Simulation summary

PBE+D3(BJ) run on α-TeO2 (remark: doubtful: it includes the strain energy of another functional's geometry) finished: formation energy = -1.10 eV/atom [observed: formation enthalpy = -77.3 kcal/mol (298 K)]
DFT (LDA) run on InAlO3 (space group Pm-3m) (remark: doubtful: it includes the strain energy of another functional's geometry) finished: formation energy = -2.14 eV/atom
DFT-HSE06 run on HfTi2TaO8 (space group Imm2, no. 44), using the HfTi2VO8 cell parameters finished: largest spin moment on one atom = 0.692 μB
RPBE run on L10 NiCu (space group P4/mmm) (remark: doubtful) finished: density of states within about 0.2 eV of the Fermi level = 1.194 states/eV per atom
DFT-PBE run on heazlewoodite (Ni3S2), ε_biax = +3% in the (0001) plane, all other strains zero finished: mean distance to the nearest neighbour = 2.290 Å, shortest distance from Ni to its first shell of neighbours = 2.290 Å, longest distance from Ni to its first shell of neighbours = 2.602 Å
DFT (LDA) run on ordered Cd0.8Zn0.2O (space group R-3m, no. 166), biaxially strained by +0.8% in the (0001) plane finished: volume = 12.1 Å³/atom
MACE-MPA-0 (machine-learned potential) run on Zr2CN (space group P4/mmm), +3% uniaxial strain along [001] finished: lowest optical phonon at the zone centre (negative if imaginary) = 170.3 cm⁻¹
WC run on NiCu2Al (space group F-43m), at 6 GPa (remark: without LO-TO splitting) finished: highest zone-center phonon = 341 cm-1
DFT-PBEsol run on MgGeNP (space group P3m1, no. 156), uniaxial [11-20] strain of +1% finished: lowest optical phonon at the zone centre (negative if imaginary) = 135.6 cm⁻¹, mean electronic relative permittivity = 8.065, long-wavelength refractive index (mean over directions) = 2.840
RPBE run on CsCl-type RuSi (space group Pm-3m), -3% uniaxial strain along [001] finished: energy relative to the unstrained cell = 16.12 meV/atom, uniaxial stress, positive in tension = -13.78 GPa
MACE-MPA-0 (machine-learned potential) run on CoNiSi4 (space group R-3m, no. 166), uniaxial [11-20] strain of -1% finished: volume = 13.1 Å³/atom
rev-vdW-DF2 run on NbWTe4 (space group P-3m1, no. 164) finished: volume = 26.1 Å³/atom
r2SCAN+rVV10 run on TiMo3S4Se4 (space group Pmm2), +3% biaxial strain in the (010) plane, other dimensions held (remark: doubtful: the average over energy may be far from the value at the Fermi level itself, and can even change the other way) finished: density of states within about 0.4 eV of the Fermi level = 0.302 states/eV per atom
SevenNet-0 (machine-learned potential) run on Sn2ZnTe3 (space group P-3m1) finished: elastic constant C11 = 37.73 GPa, elastic constant C12 = 50.20 GPa, elastic constant C13 = 35.25 GPa, elastic constant C33 = 65.74 GPa, elastic constant C44 = 7.35 GPa
revPBE+D3(BJ) run on cubic Li2S, biaxially strained by +2.4% in the (110) plane finished: volume = 14.4 Å³/atom [observed: unstrained Li2S (Fm-3m): volume = 15.62 Å³/atom (diffraction)]
DFT-PBEsol run on Li8SnO6 (space group R-3, no. 148) finished: electron effective mass = 0.61 m_e
PET-MAD-S 1.6 (machine-learned potential) run on Cd4S3Se (space group R-3m) finished: formation energy = -0.73 eV/atom
MACE-MPA-0 (machine-learned potential) run on CdHgSTe (space group R3m, no. 160) (remark: without LO-TO splitting) finished: highest zone-center phonon = 222 cm-1
DFT (LDA) run on Si3H (space group P-3m1), +1% biaxial strain in the (0001) plane finished: lowest optical phonon at the zone centre (negative if imaginary) = 78.96 cm⁻¹
PET-MAD-S 1.6 (machine-learned potential) run on InGa2Bi3 (space group P3m1, no. 156) finished: elastic constant C44 = 19.16 GPa, Poisson's ratio (Hill average) = 0.263, longitudinal speed of sound in a polycrystal = 3.087 km/s, transverse speed of sound in a polycrystal = 1.751 km/s, elastic Debye temperature = 178.6 K
PET-OMat-S (machine-learned potential) run on HfWO5 (space group Pm, no. 6) finished: volume = 14.3 Å³/atom
DFT-PBEsol run on B3BiAsSb (space group P3m1) (remark: without LO-TO splitting) finished: highest zone-center phonon = 661 cm-1
revPBE run on InNa7O4 (space group C2/m, no. 12) (remark: doubtful: it includes the strain energy of another functional's geometry) finished: formation energy = -0.86 eV/atom
SevenNet-0+D3(BJ) (machine-learned potential) run on YAl2N3 (space group Cmc21), -1% uniaxial strain along [010] finished: volume = 12.3 Å³/atom